## Cu1 Ga2 Pt1 Sr1 [P4/nmm], biaxially strained by +1.5% in the (001) plane
OFR2 results
remark: doubtful
density of states within about 0.2 eV of the Fermi level: 0.471 states/eV per atom

## Hf1 N1 Zr2 [Cmmm]
r2SCAN meta-GGA results
density of states within about 0.2 eV of the Fermi level: 0.477 states/eV per atom
mean Fermi velocity: 4.277 10⁵ m/s

## Pt7Cu [Fm-3m], at 2.5 GPa
vdW-DF-cx results
density of states within about 0.2 eV of the Fermi level: 1.220 states/eV per atom

## CrB [Cmcm], +3% shear strain between [001] and [100]
r2SCAN meta-GGA results
density of states within about 0.2 eV of the Fermi level: 0.604 states/eV per atom
mean Fermi velocity: 3.610 10⁵ m/s
energy relative to the unstrained cell: 6.887 meV/atom
shear stress: 8.958 GPa

## Fe2 Si1 [P-62m]
optB86b-vdW+SOC results
density of states within about 0.2 eV of the Fermi level: 0.648 states/eV per atom
largest spin moment on one atom: 2.235 μB
largest orbital moment on one atom, in size: 0.055 μB

## Al1 Co3 Ti2 [P4/mmm], biaxially strained by -0.75% in the (001) plane
r2SCAN meta-GGA results
density of states within about 0.2 eV of the Fermi level: 0.380 states/eV per atom
spin polarisation near the Fermi level: 76.61 %
largest spin moment on one atom: 1.264 μB

## La2 Sb1 [I4/mmm], biaxially strained by +3.6% in the (001) plane
r2SCAN meta-GGA results
density of states within about 0.2 eV of the Fermi level: 1.345 states/eV per atom
energy relative to the unstrained cell: 24.45 meV/atom
mean in-plane stress, positive in tension: 2.927 GPa

## Ca2 Mo1 O4 [I4/mmm]
DFT (PBEsol) results
density of states within about 0.2 eV of the Fermi level: 0.377 states/eV per atom

## Au6 Mn1 Zn1 [C2/m]
DFT (PBEsol) results
density of states within about 0.2 eV of the Fermi level: 0.378 states/eV per atom
spin polarisation near the Fermi level: -23.36 %
largest spin moment on one atom: 3.976 μB

## BaAuZn2Si [I4mm]
DFT (PBEsol) results
density of states within about 0.2 eV of the Fermi level: 0.369 states/eV per atom
shear modulus (Hill average): 34.26 GPa
Young's modulus (Hill average): 88.91 GPa
elastic constant C11: 122.3 GPa
elastic constant C12: 34.14 GPa
elastic constant C13: 60.30 GPa

## Y4AuZn [P4/mmm]
DFT (PBEsol) results
density of states within about 0.2 eV of the Fermi level: 1.520 states/eV per atom
shear modulus (Hill average): 26.91 GPa
Young's modulus (Hill average): 69.55 GPa
elastic constant C11: 84.76 GPa
elastic constant C12: 44.13 GPa
elastic constant C13: 43.20 GPa

## cubic perovskite BaNbO3 [Pm-3m], +2% biaxial strain in the (110) plane
r2SCAN+rVV10 results
density of states within about 0.2 eV of the Fermi level: 0.262 states/eV per atom

## Ni3 Rh5 [Cmmm], in the unit cell of Cu5Ni3
r2SCAN meta-GGA results
density of states within about 0.2 eV of the Fermi level: 1.078 states/eV per atom
spin polarisation near the Fermi level: -16.36 %
largest spin moment on one atom: 0.793 μB

## Heusler Co2FeSi, +1.5% [111] uniaxial strain
DFT (PBEsol) results
density of states within about 0.2 eV of the Fermi level: 1.249 states/eV per atom
mean Fermi velocity: 2.058 10⁵ m/s
spin polarisation near the Fermi level: -70.53 %
largest spin moment on one atom: 2.680 μB
magnetocrystalline anisotropy (positive for an easy axis): 0.018 meV/atom
magnetocrystalline anisotropy per volume (positive for an easy axis): 0.269 MJ/m³
experimental value: unstrained Co2FeSi (L2_1 full Heusler, Fm-3m): ordered moment = 2.6 μB (for Fe, 300 K, XMCD at L2)

## As2 Hf1 Mn2 [I4/mmm], biaxially strained by +1% in the (110) plane, cell otherwise fixed
HSE06 hybrid DFT results
density of states within about 0.2 eV of the Fermi level: 0.454 states/eV per atom
energy relative to the unstrained cell: 3.876 meV/atom
mean in-plane stress, positive in tension: 4.101 GPa

## Pt1 Sn3 Sr1 [I4mm]
DFT (PBEsol) results
density of states within about 0.2 eV of the Fermi level: 0.330 states/eV per atom
shear modulus (Hill average): 16.50 GPa
Young's modulus (Hill average): 45.64 GPa
elastic constant C11: 86.85 GPa
elastic constant C12: 49.24 GPa
elastic constant C13: 55.57 GPa

## Ag1 Ni1 Pd4 Sn2 [Pmmm]
HSE06 hybrid DFT results
density of states within about 0.2 eV of the Fermi level: 0.303 states/eV per atom

## Cr3Ge [Pm-3n], -1% uniaxial strain along [111]
AM05 results
density of states within about 0.2 eV of the Fermi level: 0.742 states/eV per atom
energy relative to the unstrained cell: 1.302 meV/atom
uniaxial stress, positive in tension: -3.567 GPa

## N2 Pb1 Si4 Zn1 [P-6m2]
r2SCAN meta-GGA results
density of states within about 0.2 eV of the Fermi level: 0.357 states/eV per atom

## HfZrRuNi [P4mm]
PBEsol+SOC results
density of states within about 0.2 eV of the Fermi level: 0.768 states/eV per atom

## Ba3SiAlSn2 [Imm2], on the lattice of Ba3GaAlSn2
r2SCAN meta-GGA results
density of states within about 0.2 eV of the Fermi level: 0.483 states/eV per atom
shear modulus (Hill average): 21.40 GPa
Young's modulus (Hill average): 52.03 GPa
Poisson's ratio (Hill average): 0.215
longitudinal speed of sound in a polycrystal: 3.542 km/s
transverse speed of sound in a polycrystal: 2.134 km/s

## Mo1 Nb1 W5 [Fmm2], biaxially strained by +2% in the (010) plane
SG4 results
density of states within about 0.2 eV of the Fermi level: 0.453 states/eV per atom

## Te4 V1 W1 [Cm]
r2SCAN-L results
density of states within about 0.2 eV of the Fermi level: 0.447 states/eV per atom

## Cr2 Si3 Y2 [C2/m]
AM05 results
density of states within about 0.2 eV of the Fermi level: 0.718 states/eV per atom